| crystal | space group | system | experimental value | theory | remark | result |
|---|---|---|---|---|---|---|
| YCo3B4O12 | R32 | - | - | r2SCAN | - | maximum spin magnetic moment on a single atom 0.000 Bohr magnetons |
| Y2VPO8 | I-4m2 | -1% biaxial strain in the (001) plane | - | LDA | - | computed band gap 2.86 eV |
| YLaO₃ | P3m1, no. 156 | - | - | PBEsol | - | V/N 14.7 Å^3/atom |
| B2 CsCl | - | +1.5% (111) biaxial strain | unstrained CsCl (Pm-3m): static permittivity = 7.2 (infrared reflectivity oscillator fit) | PBE | - | static dielectric constant ε0 11.1 |
| Rb₆ClBr₅ | C2/m, no. 12 | - | - | LDA | doubtful: it includes the strain energy of another functional's geometry | formation energy -2.05 eV atom⁻¹ |
| Al₂YLaO₆ | R32, no. 155 | +2.4% axial strain in the [0001] direction | - | PBEsol | - | mean transverse normal strain -0.434 % |
| wurtzite BP | P6₃mc, no. 186 | under 5 GPa | BP (F-43m) at ambient pressure: volume = 11.77 Å³/atom (diffraction) | PET-MAD-S 1.6 (machine-learned potential) | - | V/N 11.4 Å^3/atom |
| Mg₂AsI | R3m, no. 160 | +1.5% axial strain in the [11-20] direction | - | PBEsol | - | lowest zone-centre optic mode frequency (negative when imaginary) 38.25 cm-1 |
| VSe2 | - | sheet | - | MS2 | - | VBM depth below vacuum 5.79 eV |
| In2CdS4 | Fd-3m | - | hole mass = 0.3 m_e | LDA | - | directionally averaged hole effective mass (harmonic mean) 0.906 m_e |
| BiTaK₂O₆ | P4/mmm, no. 123 | - | - | PBEsol | - | computed band gap 0.00 eV |
| ZrSiSe | P4/nmm, no. 129 | keeping the ZrSiTe lattice | - | PBE+D3(BJ) | - | mean NN distance 2.761 Å; avg. NN distance at the Se site (4 neighbors) 2.828 Å |
| ordered Ge₀.₅Si₀.₅O₂ | Cmmm, no. 65 | - | - | LDA | - | V/N 8.4 Å^3/atom |
| 2H-SiC | P63mc | started as wurtzite | band gap = 3.2 eV (2H) | HSE06 | - | computed band gap 3.19 eV |
| WZ InP | - | -0.8% axial strain in the [1-100] direction | unstrained InP (F-43m): volume = 25.27 Å³/atom (diffraction) | SevenNet-l3i5 (machine-learned potential) | - | V/N 26.4 Å^3/atom |
| ordered Mg₀.₂Zn₀.₈Se₀.₂Te₀.₈ | Imm2, no. 44 | -1.2% axial strain in the [001] direction | - | PBE | - | lattice constant a 4.373 Å; unit-cell parameter b 4.375 Å; lattice constant c 30.43 Å; density 4.992 g cm⁻³; mean NN distance 2.643 Å; shortest Mg–neighbor distance in the first coordination shell 2.777 Å |
| Nb₂O₅ | Pbam, no. 55 | -0.75% (001) biaxial strain | unstrained Nb2O5 (C2/c): volume = 11.91 Å³/atom (diffraction) | PBE | - | V/N 17.5 Å^3/atom |
| Pb2TiVS6 | Pmm2 | -0.8% biaxial strain in the (001) plane | - | LDA | - | magnetic moment per atom 0.09 μB/atom |
| ReWCr₂Zr₂ | C2/m, no. 12 | - | - | SevenNet-l3i5 (machine-learned potential) | - | V/N 16.8 Å^3/atom |
| ordered SrHf₀.₅Ti₀.₅O₃ | Amm2, no. 38 | relaxed from orthorhombic Amm2 | - | LDA | doubtful | directionally averaged hole effective mass (harmonic mean) 1.355 m_e |
| PbSn₃O₄ | - | atomically thin sheet, uniaxial strain of +1.6% in the sheet plane, transverse to the shortest primitive vector | - | PBE | doubtful | CBM depth below vacuum 2.53 eV |
| In2Al3P2As3 | Cm | +2.4% uniaxial strain along [001] | - | PBE | - | maximum first-shell Al–neighbour separation r_max 2.521 Å; mean transverse normal strain -0.471 % |
| GaBAs2 | R3m | - | - | r²SCAN+D4 | - | computed band gap 0.64 eV |
| Sr2ZrTiO6 | Amm2 | - | - | PBE | - | computed band gap 2.83 eV |
| ordered Mg₀.₂₅Cd₀.₅Zn₀.₂₅O | P3m1, no. 156 | -2.4% (10-10) biaxial strain | - | SevenNet-l3i5 (machine-learned potential) | - | V/N 14.4 Å^3/atom |
| ordered Sc₀.₅Ga₀.₅BN₂ | P-42m, no. 111 | +1.6% axial strain in the [110] direction | - | GW (G₀W₀@PBE) | - | computed lowest direct band-gap energy E_dir 3.694 eV |
| ordered MgS₀.₈₇₅Se₀.₁₂₅ | P3m1, no. 156 | +1% axial strain in the [1-100] direction | - | PBE | - | lattice constant a 4.082 Å; lattice constant c 26.34 Å; density 2.190 g cm⁻³; mean NN distance 2.472 Å; shortest Mg–neighbor distance in the first coordination shell 2.461 Å; maximum first-shell Mg–neighbour separation r_max 2.596 Å |
| Al₂Sc₂YN₅ | R3m, no. 160 | - | - | PBE | without LO-TO splitting | ω_max(Γ) 690 cm-1 |
| In₇P₅As₂ | R3m, no. 160 | - | - | PBEsol | - | formation energy -0.19 eV atom⁻¹ |
| SnGe | P63/mmc | - | - | rev-vdW-DF2 | doubtful: it includes the strain energy of another functional's geometry | formation energy 0.14 eV atom⁻¹ |
| ordered Hf₀.₂₅Zr₀.₂₅Ti₀.₅O₂ | C222, no. 21 | +2% (100) biaxial strain | - | vdW-DF | - | E(ε) − E(0) 6.068 meV/atom; average of the two in-plane principal stresses (tension taken as positive) 3.554 GPa |
| TaAsO | P21/c | - | - | r2SCAN | - | V/N 15.5 Å^3/atom |